Calculations on GeSi3O8 [P3m1] with rigid-ion Morse (force field) yield a V/N of 18 Å3/atom. With rev-vdW-DF2, we obtain for SnSe [F4̄3m] a V/N of 38 Å3/atom. As measured, SnSe (Fm-3m) has a volume of 27.27 Å³/atom (diffraction). With PBEsol, we obtain for Sn [Pm-3m] a V/N of 28 Å3/atom. As measured, Sn (I41/amd) has a volume of 27.06 Å³/atom (298 K, diffraction). Calculations on Si₂GeSn [P3m1] (+1.6% biaxial strain in the (11-20) plane) with PBEsol yield a density of states within about 0.2 eV of the Fermi energy of 0.216 states/eV per atom, an energy relative to the unstrained structure of 4.233 meV/atom and an average in-plane stress (tensile positive) of 1.855 GPa.